Calculated properties

According to r2SCAN meta-GGA, the (110) facet of Mo2O5 in #82 has a work function of 5.11 eV. According to HSE06 hybrid DFT, Ca4(CN2)N2 in Pnma has a calculated least direct gap of 2.79 eV. At the r2SCAN meta-GGA level, Ga2GeS in #33 shows a calculated band gap of 1.24 eV. At the r2SCAN+rVV10 level, CsSrBr3 in #62 shows a bulk modulus of 19 GPa. According to r2SCAN meta-GGA, BiAuO2 in Cmcm has an electronic permittivity by r2SCAN of 6.73. According to the study of a defect (r2SCAN+rVV10, along one configuration coordinate), In-site Ca (Ca_In) in In2Se5 in #12 has a width of the defect's emission band at half its height, at 300 K of 0.27 eV and a defect's Huang-Rhys factor of 10.4. At the HSE06 hybrid DFT level, wurtzite-stannite Li2CdGeS4 shows a magnetic moment of 0.00 μB per atom. According to r2SCAN meta-GGA, the (101) surface of AlIr2O6 in P42/mnm has a work function of 6.57 eV. At the r2SCAN meta-GGA level, the (111) facet of Ta3Ge2 in #127 shows a surface energy of 1.76 J/m². According to an optimally tuned hybrid (PBE-based, with a spin-orbit correction), scheelite-type SrWO4 has a calculated excess of the least direct gap over the band gap, by the optimally tuned hybrid of 0.00 eV. In the lab, Cu3Nb2O8 (P-1) shows a band gap of 2.5 eV (film, 145 nm, 295 K, UV-vis absorption edge). At the r2SCAN+rVV10 level, Cu3Nb2O8 in #2 shows a calculated band gap of 1.04 eV. According to r2SCAN meta-GGA, the (001) facet of NbRhSi in #62 has a work function of 4.03 eV. According to r2SCAN meta-GGA, Mg2ScO3 in #71 has a density of 3.89 g/cm³, an energy above competing phases of 222 meV/atom, a cohesive energy of 5.53 eV/atom and a states at Fermi level of 0.18 per eV per atom. According to r2SCAN meta-GGA, a neutral Cu vacancy in chalcopyrite CuGaS2 in I-42d (Cu-rich) has a formation energy of 0.60 eV. According to r2SCAN meta-GGA, a neutral W vacancy in CsNdW2O8 in C2/c (remark: 4f moments left out) has a change of the net moment by a vacancy of 0.00 μB. At the r2SCAN meta-GGA level, the (001) facet of HfPdSi in #62 shows a surface energy of 2.17 J/m². At the r2SCAN meta-GGA level, Al72PO72N23 in #156 shows a formation energy of -2.75 eV per atom. At the r2SCAN meta-GGA level, ordered Sr2.5Ca0.5AlO4F in #42 shows a formation energy of -3.36 eV per atom. At the HSE06 hybrid DFT level, Sr17MgCu18P18 in #164 shows a density of 4.79 g/cm³ and an energy above competing phases of 13 meV/atom. According to r2SCAN, against HSE06's band edges, a H interstitial (H_i) in LaBiO4 in #15 has a formation energy of interstitial H⁺ at the valence-band top, from H2 gas of -2.68 eV. According to HSE06 hybrid DFT, PbTi2O5 in Pmmn has a calculated least direct gap of 4.24 eV, a calculated band gap with spin-orbit coupling of 4.05 eV, a density of 5.60 g/cm³ and an energy above competing phases of 22 meV/atom. At the r2SCAN+rVV10 level, the (010) surface of HgCd2Te3 in Cc shows a semilocal electron affinity of 4.80 eV and a semilocal ionisation energy of 5.40 eV. At the HSE06, as a correction to r2SCAN level, the (101) surface of BiCdS2Cl in Pnma shows an electron affinity by HSE06 of 4.13 eV and an ionisation energy by HSE06 at the most stable face of 6.91 eV. At the r2SCAN meta-GGA level, Ba3La4O9 in #9 shows a density of 6.52 g/cm³, an energy above competing phases of 38 meV/atom and a cohesive energy of 6.27 eV/atom.